Computed values

[DD-r²SCANH] CdBeSSe (Pmn21, #31), (001) biaxial strain, ε = +2.4%: computed Eg^dir = 3.458 eV
[r²SCAN-L] VNbSiGe (Pmm2), on the lattice of TiNbSiGe: computed band gap = 0.00 eV
[hybrid DFT (HSE06)] Ti4NiAg (P4/mmm, #123): lowest zone-centre optic mode frequency (negative when imaginary) = 96.89 cm^-1
[DFT (r2SCAN)] TiPt4Al (Cmmm, #65), (001) biaxial strain, ε = +3%: longest Pt bond length in the first coordination shell = 3.124 Å, strain along the (001) plane normal = -4.130 %
[hybrid DFT (HSE06)] Zr2S (P-3m1): D(E) averaged from about 0.2 eV below to about 0.2 eV above EF = 0.252 states/eV per atom, average vF = 5.297 10⁵ m/s
[DFT-PBEsol] In2Al3As4Sb (Cm): conduction-band effective mass = 0.06 m_e
[DFT (r2SCAN)] rock-salt BaO, under 2 GPa pressure (remark: without LO-TO splitting): highest optical phonon frequency at Γ = 118 cm^-1 [observed: BaO (Fm-3m) at ambient pressure: highest zone-centre phonon = 146 cm⁻¹ (infrared TO mode)]
[hybrid DFT (HSE06)] Cu3Al3Se4S2 (Cm, #8): hole effective mass (harmonic mean over directions) = 0.433 m_e, mixing enthalpy with respect to P3m1 CuAlSe2 and P3m1 CuAlS2 = 3.159 meV per atom
[hybrid DFT (HSE06)] Ba5Sb4O15 (P-3m1, #164): computed Eg^dir = 0.956 eV
[DFT-PBEsol] Li2BaI4 (C2/m, #12) (remark: doubtful: two programs disagree under PBEsol): hole effective mass (harmonic mean over directions) = 1.113 m_e
[DFT-PBEsol] YCoF6 (R-3) (remark: without LO-TO splitting): highest optical phonon frequency at Γ = 612 cm^-1
[DFT-PBEsol] Al3Ga5Si4O20 (P1, #1) (remark: doubtful: the cell isn't fully relaxed): longitudinal acoustic velocity (polycrystalline average) = 7.767 km s⁻¹, shear sound speed (polycrystalline) = 4.336 km s⁻¹, Debye temperature derived from elastic moduli = 639.1 K